Computed values

[HSEsol] Cu5Ni3 (space group Cmmm, #65): calculated energy band gap = 0.00 eV
[PET-MAD-S 1.6 (machine-learned potential)] ScAgGa (space group P63/mmc), (11-20) surface, 8.9 Å film: specific surface energy = 1.51 J/m²
[HSE06] Pt4Rh4Ru, (100)-oriented film, around 8 Å in thickness, indices relative to the ordered structure's axes, outermost Pt exchanged for Pd: calculated energy band gap = 0.00 eV
[HSE06] Pb2Cd2RbCs3 (space group Pm, #6), neutral Cs vacancy defect (v_Cs) (site 3 of 3), 32-atom host supercell: calculated largest gap near EF = 0.323 eV, total magnetic moment per cell = 1 Bohr magnetons, largest local magnetic moment (spin contribution) = 0.130 Bohr magnetons
[r2SCAN] ZnHg2CdTe4 (space group P-42m, #111), Mg at the Zn position (Mg_Zn), 1 out of 4: lattice constant a = 6.480 Å, c-axis lattice parameter = 6.457 Å, ⟨d⟩ from the doped site to its 4 NNs = 2.798 Å, change in average atomic volume = 1.043 %
[LDA] Al7InN8 (space group Cm, #8), neutral N self-interstitial (N_i), vs. pure elements, 32 atoms/cell (remark: doubtful: it includes the strain energy of another functional's geometry): E_f = 3.31 eV
[PBEsol] Nb3Sb (space group Pm-3n, #223), neutral Sb-on-Nb antisite (Sb_Nb), 32-atom host supercell (remark: doubtful: the average over energy may be far from the value at the Fermi level itself, and can even change the other way): DOS within ~0.4 eV of EF = 0.623 states/eV per atom
[AM05] CuBS2 (space group I-42d), In substituting for B, 1 in 8: calculated largest gap near EF = 1.841 eV, calculated highest occupied to lowest unoccupied eigenvalue gap = 1.841 eV; vs experimental value: CuBS2 (I-42d): optical gap = 3.61 eV (at an unstated temperature, by diffuse reflectance, on a powder)
[LDA] LiInSi2O6 (space group C2/c), (001) surface, 10.1 Å film: conduction band minimum below the vacuum level = 4.72 eV
[r2SCAN] β-Cu4Ti (001), 19.2 Å slab: WF = 4.80 eV
[PBEsol] FeCoZn, (110) film, about 10 Å thick, with Ir for the outermost Co: WF = 5.04 eV
[OFR2] In6N2P3As (space group Cm): calculated highest occupied to lowest unoccupied eigenvalue gap = 0.000 eV
[HSE06] Ni3Nb2Si Laves phase: DOS within ~0.4 eV of EF = 0.941 states/eV per atom
[r2SCAN+D3(BJ)] cubic sodium tetraselenophosphate (space group I-43m, #217), Sb at the Se position (Sb_Se), 1 out of 16: total magnetic moment per cell = 1 Bohr magnetons, largest local magnetic moment (spin contribution) = 0.277 Bohr magnetons
[r2SCAN+SOC] GaZn2Nb (space group P4/mmm, #123), neutral Nb-on-Ga antisite (Nb_Ga), 32-atom host supercell: DOS within ~0.4 eV of EF = 0.280 states/eV per atom
[HSE06] tellurium(VI) oxide, 2D sheet: ionization potential (IP) = 10.55 eV